Simulation summary

| compound | space group | case | theory | result | expt. |
|---|---|---|---|---|---|
| SiSn | P-3m1 | P substituting for Si (next to 4 Sn), 6.25% P | r²SCAN | a 4.259 Å; lattice parameter c 13.86 Å; average of the 4 shortest interatomic distances from the doping site 2.632 Å; volume change per atom 0.293 % | - |
| Sr2Cu3InSn4 | C222 | La substituting for Sr, 1 in 6 | r²SCAN | a 6.351 Å; b-axis length 6.353 Å; lattice parameter c 11.59 Å; average of the 16 shortest interatomic distances from the doping site 3.533 Å; volume change per atom -0.495 % | - |
| TiNb₄C₄ | I4/m | substitutional O impurity at the C site, 1-in-16 replacement | r²SCAN | a 7.000 Å; lattice parameter c 4.486 Å; average of the 6 shortest interatomic distances from the doping site 2.282 Å; volume change per atom -0.494 % | - |
| 3R-ScCuO₂ | - | - | HSE | a 3.230 Å; lattice parameter c 17.11 Å; crystal density 4.529 g cm⁻³; average nearest-neighbor distance ⟨d_NN⟩ 1.908 Å; mean bond length at the Cu site for 2-fold coordination 1.837 Å | a = 3.216, c = 17.089 Å (diffraction) |
| SrCu₂O₂ | I4₁/amd | substitutional S impurity at the O site, 1-in-20 replacement | HSE | a 5.540 Å; lattice parameter c 9.882 Å; average of the 2 shortest interatomic distances from the doping site 2.098 Å; volume change per atom 2.464 % | - |
| BaSb₃ | C2/m | substitutional Bi impurity at the Sb site (3-fold site), 1-in-24 replacement | r²SCAN | a 10.93 Å; b-axis length 8.655 Å; lattice parameter c 6.570 Å; average of the 3 shortest interatomic distances from the doping site 2.946 Å; volume change per atom 0.289 % | - |
| H₂InPO₅ | P-1 | - | HSE | a 5.505 Å; b-axis length 5.522 Å; lattice parameter c 6.606 Å | a = 5.434, c = 6.545 Å (single crystal, single-crystal X-ray diffraction, on the paper's own axes) |
| CdSnGe₂O₇ | Imma | substitutional Sb impurity at the Ge site (site 1 of 2), 1-in-8 replacement | r²SCAN | a 6.764 Å; b-axis length 7.104 Å; lattice parameter c 9.949 Å; average of the 6 shortest interatomic distances from the doping site 1.994 Å; volume change per atom 2.822 % | - |
| TiAu₃Zn₂ | P4/mmm | - | r²SCAN | a 3.052 Å; lattice parameter c 10.37 Å; crystal density 13.23 g cm⁻³; average nearest-neighbor distance ⟨d_NN⟩ 2.750 Å; separation of the closest pair of atoms 2.735 Å | - |
| LaAgO | P4/nmm | - | r²SCAN | a 4.055 Å; lattice parameter c 7.781 Å; crystal density 6.820 g cm⁻³; average nearest-neighbor distance ⟨d_NN⟩ 2.593 Å; separation of the closest pair of atoms 2.367 Å | - |
| SrLa₄Mg | P4/mmm | - | r²SCAN | a 3.836 Å; lattice parameter c 15.53 Å; crystal density 4.852 g cm⁻³; average nearest-neighbor distance ⟨d_NN⟩ 3.605 Å; mean bond length at the Sr site for 12-fold coordination 4.026 Å | - |
| CsRbTl₂I₄ | P2/m | substitutional Sr impurity at the Cs site, 1-in-4 replacement | r²SCAN | a 9.162 Å; b-axis length 5.223 Å; lattice parameter c 8.648 Å; average of the 6 shortest interatomic distances from the doping site 3.321 Å; volume change per atom -1.738 % | - |
| CsLiHgSe2 | I-4m2 | Co substituting for Li, 1 in 5 | r²SCAN | a 4.473 Å; lattice parameter c 14.76 Å; average of the 4 shortest interatomic distances from the doping site 2.507 Å; volume change per atom 2.467 % | - |
| Y₂RhGa₆ | P-3 | - | r²SCAN | a 5.780 Å; lattice parameter c 5.668 Å | - |
| Ti3Al7 | P-1 | In substituting for Al (site 3 of 4), 1 in 21 | r²SCAN | a 3.912 Å; b-axis length 5.666 Å; lattice parameter c 7.527 Å; average of the 12 shortest interatomic distances from the doping site 2.871 Å; volume change per atom 1.431 % | - |
| Cu2GeS3 | Imm2 | Te substituting for S (next to 2 Cu and 2 Ge), 1 in 15 | r²SCAN | a 3.779 Å; b-axis length 11.18 Å; lattice parameter c 5.339 Å; average of the 4 shortest interatomic distances from the doping site 2.582 Å; volume change per atom 2.722 % | - |